Benchmark for C6H7NBrCl (Pca21)

Volume. Calculations give 11.15 Å³/atom with r2SCAN+rVV10. Experiment gives 11.58 Å³/atom (200 K, diffraction) and 11.94 Å³/atom (200 K, diffraction).